When Cl substituting for Se (next to 3 Nb) in MoNbSe4 (P-6m2) (6.25% Cl) is calculated with GFN1-xTB (tight binding) (remark: doubtful: it relaxed to a cell whose proportions differ from the given one's by over 8%), the electronic density of states near the Fermi level (within about 0.4 eV) is 0.444 states/eV per atom.
We ran DFT-r2SCAN on the TaNbAsP(100) surface (Imm2) (10.1 Å film) and found that its surface energy is 2.5 J/m2.
We ran DFT-PBEsol on a Bi substitutional on Mo in MoRe$_{3}$S$_{4}$Te$_{4}$ (R3m) (1 in 4) and found that its ΔE$_{sub}$ is 3.5 eV.
We ran DFT (LDA) on the GaAlNP(11$\bar{2}$0) surface (P3m1) (8.6 Å film) and found that its surface energy is 0.5 J/m2.
When a neutral As vacancy (site 3 of 3) in Al7P4As3 (R3m) (42-atom cell) is calculated with DFT-PBE, the avg. 1NN radial relaxation around the defect (+ outward, − inward) is -0.287 Å and the displacement d$_{max}$ of the most displaced host atom is 0.387 Å.
When the hcp cadmium(0001) surface (P6$_{3}$/mmc) (10.6 Å film) is calculated with DFT-PBEsol, the mean distance to the closest neighbouring atom is 2.992 Å, the vertical distance between the film's topmost and bottommost nuclei is 7.934 Å and the closest atom–atom distance is 2.992 Å.
When scandium oxide (Sc$_{2}$O$_{3}$) (R$\bar{3}$c) is calculated with DFT-PBEsol, the volume per atom is 12 Å3/atom. As measured, Sc2O3 (Ia-3) has a volume of 11.89 Å³/atom (296 K, diffraction).
We ran DFT-PBEsol on the (111) surface of L12 ZrIr3 (Pm-3m) (4.6 Å film) and found that its electronic density of states near the Fermi level (within about 0.2 eV) is 0.744 states/eV per atom.
When Na$_{4}$Br$_{3}$Cl (P4/mmm) (under +1% of biaxial strain in the (001) plane) is calculated with DFT-PBEsol, the a-axis lattice constant is 5.902 Å and the lattice parameter c is 5.830 Å.
When a neutral Cu interstitial in GaAl$_{2}$PAs$_{2}$ (P3m1) (24-atom cell, from the pure elements) is calculated with DFT-PBE, the defect formation energy is 1.9 eV.
We ran PET-MAD-S 1.6+D3(BJ) (machine-learned potential) on Sb4S3Te3 (C2/m) and found that its Hill-averaged shear modulus G$_{H}$ is 17.56 GPa, its Hill Young's modulus E$_{H}$ is 43.95 GPa and its polycrystalline Poisson's ratio ν (Hill average) is 0.251.
We ran DFT-PBEsol on the c-silicon(110) surface (5.8 Å film, hydrogen-capped) and found that its theoretical band gap is 1.4 eV. As measured, bulk Si (diamond structure, Fd-3m) has a band gap of 1.12 eV.
When a B substitutional on C in TiMoC$_{2}$ (R$\bar{3}$m) (1 in 14) is calculated with DFT-PBEsol, the electronic density of states near the Fermi level (within about 0.4 eV) is 0.349 states/eV per atom.
When a Cr substitutional on vanadium in divanadium hydride (V$_{2}$H) (C2/m) (1 in 24) is calculated with SevenNet-l3i5 (machine-learned potential), the ΔE$_{sub}$ is 0.1 eV.
We ran revPBE on RuPdSi4 (R-3m) and found that its theoretical band gap is 0.0 eV.
We ran r²SCAN+D3(BJ) on the (10$\bar{1}$0) surface plane of silver subfluoride (Ag$_{2}$F) (P$\bar{3}$m1) (12.7 Å film) and found that its electronic density of states near the Fermi level (within about 0.2 eV) is 0.101 states/eV per atom.
We ran DFT (LDA) on a 2D form of WMoS$_{2}$Se$_{2}$ (Cm) (2 layers) (remark: doubtful) and found that its ionization potential (IP) is 5.5 eV.
When orthorhombic nickel germanide (Pnma) is calculated with DFT-PBE (remark: doubtful: it includes the strain energy of another functional's geometry), the E$_{form}$ is -0.2 eV/atom.
We ran DFT-r2SCAN on AgMg2 (P63/mmc) and found that its density is 4.259 g/cm^3, its mean distance to the closest neighbouring atom is 2.857 Å, its a-axis lattice constant is 5.666 Å, its lattice parameter c is 8.778 Å and its average distance between Mg and its 6 nearest neighbours is 2.804 Å.
We ran PET-OMAD-S (machine-learned potential) on SnGe$_{3}$ (P3m1) and found that its volume per atom is 26 Å3/atom.
When the (110) surface of TiNbRuAl2 (I4mm) (6.5 Å film) is calculated with DFT-r2SCAN, the electronic density of states near the Fermi level (within about 0.2 eV) is 0.538 states/eV per atom.
We ran DFT (LDA) on an Al substitutional on Hg in HgZnSTe (R3m) (1 in 7) (remark: doubtful: it includes the strain energy of another functional's geometry) and found that its ΔE$_{sub}$ is -0.8 eV.
When a 2D form of InGaSe$_{2}$ (P$\bar{3}$m1) (2 layers) is calculated with PBE+D3(BJ), the cleavage energy E$_{cl}$ is 0.3 J/m2.
We ran DFT-r2SCAN on a neutral Na vacancy in NaAlSi (P4/nmm) (24-atom cell) and found that its avg. 1NN radial relaxation around the defect (+ outward, − inward) is -0.051 Å and its displacement d$_{max}$ of the most displaced host atom is 0.129 Å.